HSE06 hybrid DFT predicts that ZnBeSi2As4 [I-4] has an energy of formation of -0.27 eV/atom.
HSE06 hybrid DFT predicts that Nd3Se2I5 [Pnma] (remark: 4f levels left out) has a calculated band gap of 2.80 eV.
r2SCAN meta-GGA gives Pd16CuSe31 [P1] a density of 7.08 g/cm³, an energy above competing phases of 42 meV/atom, a cohesive energy of 3.36 eV/atom and a states at Fermi level of 0.22 per eV per atom.
HSE06 with spin-orbit coupling where it matters, averaged at 300 K, over all directions gives GaAgTeSe [I212121] a mean hole mass in HSE06 of 0.47 mₑ.
r2SCAN meta-GGA predicts that SnGa8Mg7Ag16F56 [C2/m] has a volume of 13.1 Å³/atom.
r2SCAN+rVV10 predicts that SnPbS2 [P21/m] has a shear modulus of 20 GPa and a Young's modulus of 50 GPa.
Experiment gives ScF3 (Pm-3m) a density of 2.5 g/cm³ and a cohesive energy of 5.86 eV per atom (heats of formation). r2SCAN meta-GGA predicts that cubic scandium fluoride has a density of 2.59 g/cm³ and a cohesive energy of 5.92 eV/atom.
r2SCAN meta-GGA gives the (001) surface of Pt3Be2Zn [P4/mmm] an adsorption energy of whole H2S in r2SCAN of -0.40 eV.
the study of adsorption in BEEF-vdW (on RPBE's structures) gives the (110) surface of SnNi2Gd [Fm-3m] (slab: large) a spread of the adsorption energy of H over BEEF-vdW's ensemble of 0.08 eV.
r2SCAN+rVV10 predicts that Sc6BiSe4 [Cmcm] has a bulk modulus of 83 GPa.
r2SCAN meta-GGA gives Nb25Ba4O40 [P2/m] a density of 6.48 g/cm³, an energy above competing phases of 24 meV/atom, a cohesive energy of 6.78 eV/atom and a states at Fermi level of 0.17 per eV per atom.
RPBE predicts that the (10-10) surface of ZnZr5Sb3 [P63/mcm] has an adsorption energy of CO by RPBE of -1.908 eV.
r2SCAN meta-GGA predicts that Ga2AlP3 [I-4m2] has a density of 3.52 g/cm³, an energy above competing phases of 3 meV/atom and a cohesive energy of 3.83 eV/atom.
r2SCAN meta-GGA gives RuMnP [P-62m] a largest atomic moment of 3.75 μB, a size of the spin polarisation at Fermi level of 62 % and a lead of parallel spins over the best other order of 10 meV per magnetic atom.
HSE06 hybrid DFT gives Ag6GeO8S [I41/amd] a calculated least direct gap of 0.79 eV and a calculated band gap with spin-orbit coupling of 0.78 eV.
r2SCAN meta-GGA gives CdO [Fm-3m] a shear modulus of 53 GPa and a Young's modulus of 143 GPa.
DFT (PBEsol) gives Sc2Co5GaB2 [P4/mbm] a bulk modulus of 201 GPa.
r2SCAN+rVV10 predicts that PtYAs [P63/mmc] has a bulk modulus of 126 GPa.
r2SCAN meta-GGA predicts that BePd6Sb2 [P-62m] has a bulk modulus of 151 GPa.
r2SCAN+rVV10 gives Mg4CdTe5 [I-4] a binding energy of a hydrogen-like donor of 46.7 meV, an orbital radius of a hydrogen-like donor of 20.0 Å and a static permittivity that screens a point charge of 7.7.
r2SCAN+rVV10 predicts that Bi3Sn3Cu2La10 [P-62m] has a mean surface energy of the equilibrium shape of 0.95 J/m², a share of the equilibrium shape on its main form of face of 50 %, a flatness of the equilibrium shape of 1, an elongation of the equilibrium shape of 1.02, a sphericity of the equilibrium shape of 0.94 and a formation energy of a 5 nm particle of -0.597 eV per atom.
r2SCAN meta-GGA predicts that the (001) surface of Ga3Cu7La2 [P2/m] has a surface energy of 1.14 J/m2.
r2SCAN+rVV10 gives GaZn2PN4 [Pmn21] an energy of formation of -0.64 eV/atom.
Experimentally, ZnNd2BaO5 (I4/mcm) has a volume of 14.72 Å³/atom (diffraction). r2SCAN meta-GGA gives ZnNd2BaO5 [I4/mcm] a volume of 14.7 Å³/atom.